Calculated properties

r2SCAN+D3(BJ) predicts that Ga2In2SSe3 (No. 156) (-2% biaxial strain in the (0001) plane) has a unit cell dimension a of 3.763 Å, a lattice constant c of 16.61 Å, a D_calc of 5.199 g cm⁻³, a mean nearest-neighbour distance of 2.502 Å, a smallest first-neighbour distance of gallium of 2.385 Å and a longest Ga bond length in the first coordination shell of 2.458 Å. SCAN gives SiPb (No. 221) a D(E) averaged from about 0.2 eV below to about 0.2 eV above E_F of 0.569 states/eV per atom. PBE predicts that Sc2Cs2SO3 (No. 166) (on the lattice of Cs2Al2SO3) has a mean nearest-neighbour distance of 2.265 Å and an average of the 3 shortest interatomic distances from the Sc site of 1.794 Å. PBEsol gives Ag2Zr (No. 139) a D(E) averaged from about 0.2 eV below to about 0.2 eV above E_F of 0.534 states/eV per atom and a mean Fermi speed of 2.531 10⁵ m/s. PW91 predicts that β-MnO2 (No. 136) (-2.4% biaxial strain in the (001) plane) has a net magnetization of 0.00 Bohr magnetons per atom. vdW-DF-cx predicts that WTiLi2O6 (No. 146) has a hole effective mass m_h* harmonically averaged over directions of 1.862 m_e. MACE-MPA-0 (machine-learned potential) gives Mo5PbGe6 (No. 156) a volume per atom of 19.3 A^3/atom. PET-MAD-S 1.6 (machine-learned potential) predicts that In2CuAsS2 (No. 119) has a stiffness matrix element C44 of 34.86 GPa, a ν_VRH of 0.321, an isotropic aggregate V_P of 4.412 km s⁻¹, a shear sound speed (polycrystalline) of 2.265 km s⁻¹ and a θ_D from the mean sound velocity of 263.8 K. PBEsol predicts that ordered Ga0.5Al0.5N (No. 123) has a volume per atom of 8.9 A^3/atom. optB86b-vdW predicts that RuSnSr2O6 (No. 87) has a net magnetization of 0.20 Bohr magnetons per atom. PBEsol gives Cu4Au3 (No. 44) (+1% biaxial strain in the (001) plane) (remark: doubtful) a strain along the (001) plane normal of -1.348 %. r2SCAN gives WMoTe4 (Pm) a D(E) averaged from about 0.4 eV below to about 0.4 eV above E_F of 0.270 states/eV per atom. PET-OMat-S (machine-learned potential) predicts that LiCu2Ni (No. 123) has a stiffness matrix element C44 of 85.28 GPa, a ν_VRH of 0.324, an isotropic aggregate V_P of 4.882 km s⁻¹, a shear sound speed (polycrystalline) of 2.489 km s⁻¹ and a θ_D from the mean sound velocity of 368.7 K. WC gives tetragonal TiPbO3 (No. 99) (at 5 GPa) a theoretical band-gap energy of 1.57 eV. In experiments on ZrPbO3 (Amm2), the volume is 14.36 Å³/atom (diffraction). PET-OMat-S (machine-learned potential) predicts that ZrPbO3 (No. 38) has a volume per atom of 15.0 A^3/atom. Experiment gives Bi2Th (P4/nmm) at ambient pressure a volume of 31.27 Å³/atom (diffraction). PBEsol predicts that Bi2Th (No. 129) (at 4 GPa) has a volume per atom of 29.4 A^3/atom. SevenNet-l3i5 (machine-learned potential) gives InAlO2 (R-3m) (remark: without LO-TO splitting) a highest phonon wavenumber at q = 0 (without LO–TO splitting) of 568 cm-1. r2SCAN+rVV10 gives GeGa2Sb2Se7 (No. 156) an E_form of -0.35 eV per atom. revPBE gives Hg2SeTe (R-3m) (at 1 GPa) a D(E) averaged from about 0.2 eV below to about 0.2 eV above E_F of 0.586 states/eV per atom and a mean Fermi speed of 6.168 10⁵ m/s. Experimentally, ScNbO4 (P2/c) has an optical gap of 4.8 eV (from a fit with excitons, not a Tauc plot, at room temperature, by diffuse reflectance, on a powder). HSE06 gives ScNbO4 (P-4m2) a theoretical lowest direct band-gap energy E_dir of 3.458 eV. LDA predicts that an isolated sheet of MnC2N2S2 has a theoretical band-gap energy of 0.00 eV. SevenNet-0 (machine-learned potential) gives Pb2InCsF6 (No. 146) an E_form of -2.27 eV per atom. PET-MAD-S 1.6 (machine-learned potential) gives Zr4TaNbMo2N8 (Fmm2) (+1% biaxial strain in the (001) plane) a volume per atom of 11.2 A^3/atom. GFN1-xTB (tight binding) predicts that ordered Zr0.125Ti0.875N (No. 12) (-1% biaxial strain in the (001) plane) has an elastic strain energy of 1.909 meV atom⁻¹ and a ⟨σ_∥⟩ (tension positive) of -4.190 GPa.